Calculated properties

[SevenNet-l3i5 (machine-learned potential)] Ni2Si3 (P-3m1): average volume per atom = 12.2 Å³/atom
[GGA-PBEsol] RuSi2 (I4/mmm): average volume per atom = 13.0 Å³/atom
[r²SCAN] cubic KCaF3: VRH shear modulus G = 28.09 GPa, VRH-averaged elastic modulus E = 72.08 GPa, second-order elastic constant C11 = 128.8 GPa, second-order elastic constant C12 = 18.70 GPa, second-order elastic constant C44 = 17.26 GPa
[vdW-DF-cx] Pb4Sb2S5Te2 (#166) (remark: doubtful: the gap is so narrow that the bands may be inverted): CBM effective mass = 0.10 m0
[LDA] Mo4S7Se (P3m1): CBM effective mass = 0.62 m0
[Tersoff (force field)] 4H-Ge, -3% biaxial strain parallel to (0001) (remark: without LO-TO splitting): highest optical phonon frequency at Γ = 356 cm⁻¹ [lab value: unstrained Ge (diamond cubic, Fd-3m): highest zone-centre phonon = 300.5 cm⁻¹ (300 K, micro-Raman spectroscopy)]
[GGA-PBEsol] C2SiN4 (#9) (remark: doubtful: the k-points may have missed a band edge, or a crossing of bands): theoretical band gap Eg = 1.47 eV
[GGA-PBEsol] Cd4SeTe3 (#160): unit-cell parameter a = 4.524 Å, c-axis lattice parameter = 44.25 Å, calculated density = 5.790 g/cc, ⟨dNN⟩ = 2.744 Å, shortest bond length from Cd to its first coordination sphere = 2.639 Å, largest Cd–ligand distance in the first coordination shell = 2.816 Å